First-principles data

Crystal, Symmetry, System, Functional, Remark, Calculated energy gap [eV], observed
Bi₂Sb₄Se₂Te₇, "C2/m, #12", uniaxially strained by +2.4% along [010], PBE0, "doubtful: the step to a band edge, which was taken from another method's bands, may not hold here", 0.0, -
GaAlAs₂, "P3m1, #156", -, DFT-HSE06, -, 1.8, -
Ca₅As₃H, "P6₃/mcm, #193", +2% biaxial (0001) strain at constant perpendicular cell length, DFT (LDA), -, 0.3, -
HgMg₅Se₂Te₄, "P3m1, #156", -, DFT-HSE06, -, 1.4, -
In₂SbAs, "Ima2, #46", -, DFT-PBEsol, -, 0.0, "InAs0.50Sb0.50 (alloy, zinc blende, F-43m): band gap = 0.11 eV (film, 5 K, magneto-infrared transmission)"
GeSi₃, "P4̄m2, #115", +2.4% equibiaxial strain in (100), GFN1-xTB (tight binding), doubtful: the gap is so narrow that the bands may be crossed or inverted, 0.1, -
AuInO₂, "P6₃/mmc, #194", uniaxially strained by -1.2% along [112̄0], DFT (LDA), -, 0.0, -
HfTiO₄ (hafnium titanate), "C2/m, #12", -, B3LYP+D3(BJ)-ATM, -, 5.3, "HfTiO4 (orthorhombic, Pbcn): optical gap = 3.42 eV (film, annealed, indirect allowed transition, XPS Hf:Ti 0.38:0.62, optical absorption)"
TiW, Cmmm, +1% biaxial strain in the (010) plane, vdW-DF-cx, -, 0.0, -
Hf₂Zr₂AuCu, "C2/m, #12", -1.5% equibiaxial strain in (010), DFT-PBEsol, -, 0.0, -
Ba₃ZrHf₂O₉, "P4/mmm, #123", uniaxially strained by -3% along [001], HSE06@PBE, -, 5.1, -
GaAlN2, P3m1, P3m1 order with 50% unlike pairs, DFT-PBE, -, 2.7, -
HfGeSi₂O₈, "I4̄m2, #119", -2% equibiaxial strain in (001), PBE0, -, 4.3, -
Ni (nickel), "Fd3̄m, #227", -, DFT (LDA), -, 0.0, "Ni (Fm-3m): band gap = 0 eV (a metal, no gap)"
CdMg3S3Te, P3m1, +1% biaxial strain in the (0001) plane, HSE06@PBE, -, 1.8, -
Ge₃Zn₅O₈, "Pm, #6", -, HSE06@PBE, -, 2.4, -